First-principles data

At the DFT-PBEsol level, rock-salt lanthanum arsenide [Fm3̄m, no. 225] (-3% (001) biaxial strain) shows a crystallographic density Dx of 6.557 g/cc, a mean NN distance of 2.965 angstrom, a shortest bond length from La to its first coordination sphere of 2.965 angstrom, a longest La–neighbour distance in the first coordination sphere of 3.080 angstrom and a perpendicular strain ε⊥ along the (001) normal of 0.785 %.
At the DFT-PBEsol level, 3R-InAgO₂ shows a crystallographic density Dx of 7.213 g/cc, a mean NN distance of 2.090 angstrom, a cell parameter a of 3.286 angstrom, a unit cell dimension c of 18.82 angstrom and an In-site bond length averaged over the 6 nearest neighbours of 2.181 angstrom. When InAgO2 (R-3m) is measured, a = 3.276, c = 18.875 Å (3-layer polytype, powder X-ray diffraction).